Simulation summary

According to rev-vdW-DF2, LiCuSc2Se4 (space group I-42m) (+5.4% shear strain between [100] and [001]) has an E_strain of 2.786 meV per atom and a σ_shear of 0.659 GPa.

At the DFT-PBEsol level, tetragonal AgAl5Ti (space group No. 123) shows a density of states within about 0.2 eV of the Fermi energy of 0.396 states/eV per atom, a Voigt–Reuss–Hill shear modulus of 50.34 GPa, a VRH Young's modulus of 129.0 GPa, a c11 of 169.4 GPa, a c12 of 50.44 GPa and a c13 of 82.70 GPa.

According to DFT-HSE06, orthorhombic Al2CoY (space group No. 63) (ε_[100] = +0.5%, uniaxial) has a lowest optical phonon frequency at Γ (imaginary shown as negative) of 114.7 1/cm.

According to DFT-PBEsol, tetragonal Fe5Ni (space group No. 123) (ε_[001] = +1.5%, uniaxial) (remark: not the ground state) has a lowest optical phonon frequency at Γ (imaginary shown as negative) of 81.90 1/cm.

At the DFT-r2SCAN level, trigonal MgO2Zn (space group No. 156) (-1% isotropic strain within the (0001) plane) shows a cell length a of 3.227 Å, a c of 10.39 Å, a ρ of 4.313 g/cc, a ⟨d_NN⟩ of 1.964 Å, a shortest center-to-vertex distance in the O coordination polyhedron of 1.951 Å and a maximum first-shell bond length around oxygen of 1.986 Å.

According to RPA@r²SCAN, cubic B3GaN4 (space group No. 215) has a GaN–BN mixing energy (F-43m endmembers as reference) of 353.2 meV per atom.

According to DFT-PBEsol, trigonal LiNbO3 (ε_[0001] = +1.2%, uniaxial) (remark: without LO-TO splitting) has a highest phonon wavenumber at q = 0 (without LO–TO splitting) of 873 1/cm. In experiments on unstrained LiNbO3 (R-3), the highest zone-centre phonon is 738 cm⁻¹ (powder, Raman scattering).

According to DFT-PBEsol, La2Rh (space group P-3m1) has a ρ_0λ averaged over transport directions of 13.67 10⁻¹⁶ Ω m², a (ρλ)_ab of 13.26 10⁻¹⁶ Ω m², an out-of-plane (c-axis) ρλ product of 14.59 10⁻¹⁶ Ω m², a Poisson's ratio ν_H in the Hill approximation of 0.281, a longitudinal wave velocity of the polycrystalline aggregate of 2.483 km s⁻¹ and an isotropic aggregate V_S of 1.371 km s⁻¹.

According to DFT-r2SCAN, monoclinic BaCu2SeSiTe3 (space group No. 8) has a volume of 28 Å³ per atom.

According to DFT-PBEsol, cubic CdCu4Sc (space group No. 216) (+2.4% isotropic strain within the (110) plane) has a lowest optical phonon frequency at Γ (imaginary shown as negative) of 103.4 1/cm.

At the DFT-PBEsol level, Ag2SnGeBr6 (space group R3) (-4.5% uniaxial strain along [0001]) shows an E_strain of 2.460 meV per atom and a longitudinal stress in uniaxial tension (+) or compression (−) of -0.587 GPa.

According to HISS+SOC, orthorhombic AlAsGa3P2Sb (space group No. 25) has a volume of 23 Å³ per atom.

According to DFT-HSE06, orthorhombic Mo4Nb3Ta (space group No. 47) has a calculated band gap E_g of 0.0 eV.

At the RPA@r²SCAN level, AuCu (space group R-3m) shows a ΔH_f of 0.0 eV/atom. Experimentally, AuCu (AuCu I, P4/mmm) has a formation enthalpy of -17.9 kJ/mol, or -0.0929 eV/atom (298 K).

According to DFT (LDA), tetragonal CaGa2Mg2 (space group No. 139) has a density of states within about 0.2 eV of the Fermi energy of 0.482 states/eV per atom.

At the DFT-PBEsol level, triclinic GaOPSSe2 (space group No. 1) shows a hole effective mass (harmonic mean over directions) of 1.293 m_0, a Voigt–Reuss–Hill shear modulus of 16.86 GPa, a VRH Young's modulus of 40.90 GPa, an ω_max(Γ) of the simulation cell of 935.4 1/cm, a GaPOS3–GaPOSe3 mixing energy (P1 endmembers as reference) of 1.559 meV per atom and a Poisson's ratio ν_H in the Hill approximation of 0.213.

At the DFT-r2SCAN level, orthorhombic CoIrMo2Ru2Si6 (space group No. 42) shows a volume of 15 Å³ per atom.

At the DFT-HSE06 level, rhombohedral F6In2RbY (space group No. 146) (P = 3 GPa) shows a calculated band gap E_g of 4.2 eV.

At the rVV10 level, Ag2Au2TeSe (space group Cmm2) shows a ΔH_f of 0.0 eV/atom.

According to OFR2, rhombohedral CoGe2NiSi2 (space group No. 166) has a density of states within about 0.2 eV of the Fermi energy of 0.195 states/eV per atom.

According to DFT-r2SCAN, orthorhombic N2TiZr (space group No. 59) has a density of states within about 0.2 eV of the Fermi energy of 0.378 states/eV per atom.

At the rigid-ion Morse (force field) level, zircon (O4SiZr) (+1.5% isotropic strain within the (110) plane) shows a volume of 11 Å³ per atom. Measurements on unstrained O4SiZr (I41/amd) find a volume of 10.90 Å³/atom (diffraction).

According to r²SCAN+D3(BJ), trigonal As2F2O6Sn (space group No. 164) (remark: without LO-TO splitting) has a highest phonon wavenumber at q = 0 (without LO–TO splitting) of 1032 1/cm.

At the revTPSS level, tetragonal RuSe2 (space group No. 136) shows a volume of 20 Å³ per atom. As measured, RuSe2 (Pa-3) has a volume of 17.42 Å³/atom (diffraction).

According to r²SCAN+D3(BJ), InAs (space group P4/nmm) has a lowest optical phonon frequency at Γ (imaginary shown as negative) of 57.92 1/cm.

At the HSE12s level, orthorhombic AlCuGaZr (space group No. 47) shows a lowest optical phonon frequency at Γ (imaginary shown as negative) of 98.90 1/cm.

According to PBE0, monoclinic CI2N2Sr2 (space group No. 12) has a calculated minimum vertical band gap of 5.906 eV.

According to DFT-r2SCAN, In (space group I4/mmm) (+3% biaxial strain in the (100) plane) (remark: doubtful) has an E_strain of 10.20 meV per atom.

According to DFT-HSE06, rhombohedral CuOSc2 (space group No. 160) (-3% isotropic strain within the (0001) plane) has a volume of 14 Å³ per atom.

At the r²SCAN+SOC level, Sc3Zn4Si2 (space group P-62m) shows a density of states within about 0.2 eV of the Fermi energy of 0.343 states/eV per atom.

According to DFT-PBEsol, MgZn3Se4 (space group Pm) has an electron effective mass m* of 0.11 m_0.

According to DFT-r2SCAN, Cs2H2S (space group C2/c) (remark: without LO-TO splitting) has a highest phonon wavenumber at q = 0 (without LO–TO splitting) of 4297 1/cm.